DFT results

Crystal & Symmetry & Case & Method & Remark & Result & experiment \\
\hline
tetragonal VRu$_{2}$Rh$_{8}$Ir & I4/mmm & - & r²SCAN & - & modulus of rigidity 175 GPa; Young's modulus E 438 GPa & - \\
orthorhombic PON (phosphoryl nitride) & I2$_{1}$2$_{1}$2$_{1}$ & (101)-oriented surface & r²SCAN & - & surface energy 1.3 J/m² & - \\
AlHf6N4 & P63/mmc & (10-10) surface & r²SCAN & - & surface energy 2.4 J/m² & - \\
Laves phase KBi$_{2}$ (331) & - & - & r²SCAN & - & E$_{vac}$ − E$_{F}$ 3.1 eV & - \\
tetragonal LaAlSiO & P4/nmm & - & HSE06 & - & calculated energy gap 0.0 eV & - \\
Al2O3 & C2/m & - & r²SCAN & - & average volume per atom 10 A^3/atom & Al2O3 (R-3c): volume = 8.47 Å³/atom (diffraction) \\
tetragonal YAg$_{2}$Zn$_{2}$V$_{3}$O$_{12}$ & I4$_{1}$/acd & - & r²SCAN & - & calculated energy gap 2.2 eV & - \\
orthorhombic CuZnVO$_{4}$ & C222$_{1}$ & - & r²SCAN+U & - & theoretical density 4.21 g/cc; decomposition energy (negative if stable) 54 meV/atom & - \\
monoclinic YIn$_{11}$N$_{12}$ & Cm & carriers: electrons & HSE06 with spin-orbit coupling where it matters, at 300 K & - & m*$_{DOS}$,e (HSE06) 0.11 m_0 & - \\
rhombohedral Ir$_{4}$Bi$_{3}$Sb$_{2}$S$_{3}$ & R3 & - & r²SCAN+rVV10 & - & modulus of rigidity 66 GPa; Young's modulus E 171 GPa & - \\
orthorhombic Cs$_{4}$Al$_{2}$O$_{5}$ & Pnma & - & HSE06 & - & calculated direct band gap 4.01 eV & - \\
trigonal YSi$_{3}$O & P$\bar{3}$m1 & - & HSE06 & - & calculated energy gap 1.3 eV & - \\
Ta16CuGa7C4 & R3m & (20-25) surface & r²SCAN & - & surface energy 2.6 J/m² & - \\
tetragonal FeCo$_{3}$Ni$_{4}$ & P4/mmm & - & r²SCAN & - & calculated energy gap 0.0 eV & - \\
orthorhombic V$_{2}$Ir$_{2}$Ge$_{9}$ & Imm2 & - & r²SCAN & - & enthalpy of formation -0.2 eV per atom & - \\
rhombohedral CaZr$_{4}$P$_{5}$ & R$\bar{3}$m & - & r²SCAN, for the best-conducting or the mean polarisation & above a zero of ε1 at 1.55 eV that is too damped to count & energy ħω_pl of the lowest plasma resonance (highest-conductivity or mean polarisation) 17.95 eV & - \\
CsCl-type ruthenium monoaluminide & - & - & r²SCAN & - & intermediate-to-maximum principal plasma frequency ratio 1; solar absorptivity of a planar surface 30 %; light transmittance τ$_{v}$ of a layer of thickness 10 nm under daylight illumination 67 %; localized surface plasmon resonance quality factor −ε$_{1}$/ε$_{2}$ at 633 nm 1.70; reflectance R at λ = 633 nm 67 %; reflectance contrast between polarisations at 633 nm 0 points & - \\
rhombohedral CoNi & R$\bar{3}$m & - & r²SCAN & - & site magnetic moment (max.) 1.96 μB; μ_0M_s 1.39 T; absolute DOS spin polarization at E$_{F}$ 73 %; energy gain of the FM state over the most stable alternative spin configuration 95 meV per magnetic atom & Co0.5Ni0.5 (alloy, Fm-3m): saturation moment per atom = 1.14 μB; CoNi (alloy, Fm-3m): ordered moment = 1.8 μB (for Co, neutron diffuse scattering) \\
cubic ordered Ba$_{0.75}$Sr$_{0.25}$O & Pm$\bar{3}$m & - & HSE06 & - & average volume per atom 20 A^3/atom & - \\
trigonal In$_{2}$GaSiS$_{3}$ & P$\bar{3}$m1 & - & r²SCAN with independent particles and HSE06's gap, where absorption reaches 1 per μm & - & photon energy at which the absorption coefficient reaches 1 μm⁻¹ 1.67 eV & - \\
CaAs2O6 & P-31m & (11-22) surface & r²SCAN+rVV10 & - & surface energy 1.1 J/m² & - \\
orthorhombic NbCuSi & Pnma & - & r²SCAN & - & enthalpy of formation -0.5 eV per atom & - \\
cubic YBi$_{3}$O$_{6}$ & Ia$\bar{3}$ & - & HSE06 & - & calculated direct band gap 3.65 eV & - \\
tetragonal YMgGe & I4/mmm & - & r²SCAN & - & average volume per atom 22 A^3/atom & - \\
hexagonal Cu$_{3}$Ga$_{2}$RhO$_{6}$ & P6$_{3}$/mcm & - & r²SCAN+U & - & maximum phonon frequency ω$_{max}$ at the Gamma point (no NAC) 740 cm-1; ratio of strongest-line to total infrared intensity (I$_{max}$/I$_{tot}$) 38 %; integrated intensity of the strongest infrared band 1998 km/mol per formula unit; total integrated infrared absorption intensity per unit volume 39.53 km/mol per Å³; wavenumber of the most intense infrared absorption band 490 cm-1 & - \\
hexagonal Ta$_{3}$C$_{2}$N & P6$_{3}$/mmc & spin-orbit: if heavy & the Boltzmann equation for a metal (r²SCAN, scaled by Ziman's formula, with PBEsol's spin-orbit correction) & - & electrical resistivity due to phonon scattering at 77 K in the Ziman approximation, using r2SCAN with any correction for spin-orbit interaction 5.83 uOhm cm & - \\
monoclinic SnSbSe$_{3}$ & P2$_{1}$/m & - & r²SCAN+rVV10 & - & average volume per atom 28 A^3/atom & - \\
triclinic BaGa$_{2}$SiS$_{6}$ & P1 & - & HSE06 & - & average volume per atom 23 A^3/atom & - \\
monoclinic MgAu$_{2}$O$_{4}$ & C2/c & temperature: 300 & Boltzmann equation in PET-MAD, on a structure that the potential relaxed and DFT didn't & - & relative coherence contribution to the lattice thermal conductivity at 300 K (BTE, machine-learned potential) 7.11 %; relative contribution of four-phonon processes to the scattering of heat-carrying modes at 300 K, from the Boltzmann transport equation with a machine-learned potential 11.8 %; phonon mean free path at 50% cumulative lattice thermal conductivity at 300 K (BTE, machine-learning potential) 19.5 nm; κ$_{lat}$ (a axis, 300 K, MLIP-BTE) 3.57 W/mK; κ$_{lat}$ along the b axis at 300 K from the phonon Boltzmann equation with a machine-learned potential 3.80 W/mK; κ$_{L}$ along c at 300 K (MLIP-BTE) 5.77 W/mK & - \\
orthorhombic LuBiS$_{3}$ & Pnma & - & r²SCANh & - & average volume per atom 24 A^3/atom & - \\
orthorhombic B$_{6}$C & Cmcm & start: HSE06 & G0W0@HSE06 with spin-orbit coupling & - & G0W0 class margin 1.08 eV; E$_{inv}$ (G0W0, negative for inverted bands) 1.08 eV & - \\
tetragonal Nb$_{2}$RhB$_{2}$ & P4/mnc & spin-orbit: if heavy & r²SCAN & - & minimum over directions of the phonon-limited resistivity ρ at 300 K (r2SCAN, with SOC correction if any) 118.47 uOhm cm; r2SCAN electrical resistivity anisotropy ratio (max/min, including any SOC correction) 1.00; electrical resistivity due to phonon scattering at 77 K in the Ziman approximation, using r2SCAN with any correction for spin-orbit interaction 15.78 uOhm cm; relative temperature coefficient of the electron-phonon resistivity, d(ln ρ)/dT, at 300 K 0.394 % per K; electron Drude lifetime τ$_{D}$ at T = 300 K from r2SCAN, with spin–orbit correction if any 4.8 fs; ħω_p (r2SCAN, incl. any SOC correction) 2.92 eV & - \\